First-principles data

Tl2SnTe2 [Cm] by r²SCAN+rVV10 => volume 33.2 Å³/atom
Mg2MoO4Br2 [Amm2] by GGA-PBE => volume 33.0 Å³/atom
orthorhombic K2AgSb [Cmcm] by r²SCAN => volume 34.2 Å³/atom [lab value: K2AgSb (C2221): volume 33.97 Å³/atom (diffraction)]
tetragonal KLiCd3S4 [I-4m2] by HSEsol => volume 24.1 Å³/atom
monoclinic CrP2O6 [C2/c] by r²SCAN+U => volume 12.8 Å³/atom
trigonal Li2Nb7O11 [P-3m1] by r²SCAN => volume 11.8 Å³/atom
trigonal Rb2ZrSe6 [P3] by r²SCAN+rVV10 => volume 28.7 Å³/atom
cubic YbTe [F-43m] by r²SCAN+rVV10 => volume 42.6 Å³/atom [lab value: YbTe (Fm-3m): volume 32.25 Å³/atom (diffraction)]
orthorhombic ZnGaAsTe [Pmn21] by r²SCAN+rVV10 => volume 25.2 Å³/atom
monoclinic La2NiTiO6 [P21/m] by GGA-PBE => volume 12.4 Å³/atom
orthorhombic CsMnF5 [Immm] by r²SCAN+U => volume 16.4 Å³/atom
monoclinic ZrI2Cl2 [P2/m] by GGA-PBE => volume 42.2 Å³/atom
monoclinic NaClF6 [C2/m] by PBE0 => volume 15.8 Å³/atom
hexagonal TiNiSi [P-62m] by r²SCAN => volume 12.9 Å³/atom [lab value: TiNiSi (Pnma): volume 13.19 Å³/atom (diffraction)]
orthorhombic CsFeO2 [P212121] by r²SCAN => volume 18.5 Å³/atom
tetragonal KMnBi [P4/nmm] by r²SCAN => volume 31.4 Å³/atom